Computed values

Q: What does r2SCAN give for YAuZnAl2 (I4mm, tetragonal) (on the lattice of YCuZnAl2)?
A: The phonon resistivity ρ_ph perpendicular to c at room temperature is 10.93 μΩ cm, the phonon contribution to the c-axis resistivity at room temperature is 13.83 μΩ cm, the electron-phonon coupling parameter is 0.315 and the electronic mean free path at room temperature is 11.47 nm.

Q: What does LDA give for V2In (I4/mmm, tetragonal)?
A: The average DOS within approximately ±0.2 eV of the Fermi level is 0.694 states/eV per atom and the Fermi-surface average of v_F is 3.515 10⁵ m/s.

Task: estimate the r2SCAN result for δ-NbN.
Answer: V/N 10.7 Å3/atom
Measurements on it find a volume of 10.50 Å³/atom (diffraction).

Task: estimate the GW (G0W0@HSE06) result for chalcopyrite ZnGeAs2 (I-42d) (+2.4% biaxial strain in the (110) plane).
Answer: calculated E_gap 0.95 eV
As measured, unstrained ZnGeAs2 (chalcopyrite, I-42d) has a band gap of 1.16 eV.

Q: What does mBEEF give for MgCu2SiS4 (I-42m, tetragonal) (+2.25% biaxial strain in the (001) plane)?
A: The V/N is 19.0 Å3/atom.
In the lab, unstrained MgCu2SiS4 (Pmn21) shows a volume of 18.83 Å³/atom (293 K, diffraction).

Task: estimate the HSE06 result for YMgLa2 (Fm-3m).
Answer: formation energy from the elements -0.01 eV/atom

Task: estimate the PBEsol result for ZrNiCuAl (P-6m2, hexagonal).
Answer: intrinsic resistivity at 300 K 48.3 μΩ cm

Task: estimate the r2SCAN result for RbMg3ZnPAs2 (Pmm2, orthorhombic) (remark: without LO-TO splitting).
Answer: highest phonon wavenumber at q = 0 (without LO–TO splitting) 332 cm⁻¹

Task: estimate the rVV10 result for GaBrI2 (P-1, triclinic).
Answer: VRH shear modulus G 4.52 GPa, VRH-averaged elastic modulus E 11.98 GPa and Poisson's ratio (Hill) 0.325

Task: estimate the PET-OMat-S (machine-learned potential) result for ZnAu (P-3m1, trigonal) (3 + 3 superlattice).
Answer: V/N 16.7 Å3/atom
Experiment gives ZnAu (Pm-3m) a volume of 15.58 Å³/atom (diffraction).

Task: estimate the r²SCAN+rVV10 result for Ge3InGaTe6 (R3m, rhombohedral) (on the lattice of Ge3BiGaTe6) (remark: without LO-TO splitting).
Answer: highest phonon wavenumber at q = 0 (without LO–TO splitting) 196 cm⁻¹

Q: What does HSE06 give for TiPtAu2 (Cmcm, orthorhombic) (remark: doubtful: it includes the strain energy of another functional's geometry)?
A: The formation energy from the elements is -0.46 eV/atom.

Q: What does r2SCAN give for HfGeO4 (C2/m)?
A: The harmonic mean of the directional hole effective masses is 2.322 m_e.

Task: estimate the r2SCAN result for K2NaAgO2 (P-4m2, tetragonal) (remark: doubtful).
Answer: relative permittivity ε_r (electronic contribution, averaged over directions) 3.928 and long-wavelength index of refraction (isotropic average) 1.982

Q: What does HSE06 give for Sc3PtGa2Al3 (P-62m, hexagonal) (remark: doubtful: it includes the strain energy of another functional's geometry)?
A: The formation energy from the elements is -0.97 eV/atom.

Q: What does HSEsol give for Y2RuCoZn (Imm2, orthorhombic)?
A: The average DOS within approximately ±0.2 eV of the Fermi level is 0.444 states/eV per atom.

Q: What does GFN1-xTB (tight binding) give for Sn2PbSi5 (P-42m, tetragonal) (-1.5% uniaxial strain along [001]) (remark: without LO-TO splitting)?
A: The highest phonon wavenumber at q = 0 (without LO–TO splitting) is 420 cm⁻¹.

Q: What does PBEsol+SOC give for VZn2 (P6/mmm, hexagonal) (remark: not the ground state; doubtful)?
A: The average DOS within approximately ±0.2 eV of the Fermi level is 0.838 states/eV per atom.

Q: What does HSE06 give for MgSc2C (R-3m)?
A: The formation energy from the elements is -0.47 eV/atom.

Q: What does PBEsol give for Li3CeBi2 (P-3m1) (-1.5% biaxial strain in the (10-10) plane)?
A: The lowest Γ-point phonon frequency excluding acoustic modes (imaginary reported as negative) is 66.45 cm⁻¹.

Q: What does SG4 give for Ti3WPd2 (Cmmm, orthorhombic) (at 3 GPa)?
A: The V/N is 15.0 Å3/atom.

Task: estimate the HSE06 result for InGa2AlSb4 (P3m1, trigonal).
Answer: CBM effective mass 0.09 m_e

Q: What does r2SCAN give for CdSiO3 (R-3, rhombohedral)?
A: The lowest Γ-point phonon frequency excluding acoustic modes (imaginary reported as negative) is 123.0 cm⁻¹, the relative permittivity ε_r (electronic contribution, averaged over directions) is 3.804, the long-wavelength index of refraction (isotropic average) is 1.950 and the optical anisotropy Δn (n_e − n_o) is 0.117.
Measurements on CdSiO3 (orthorhombic) find a refractive index of 1.739 (at 589 nm, single value listed).

Q: What does HSE06 give for Si5C3Ge2 (I-4m2, tetragonal)?
A: The formation energy from the elements is 0.22 eV/atom.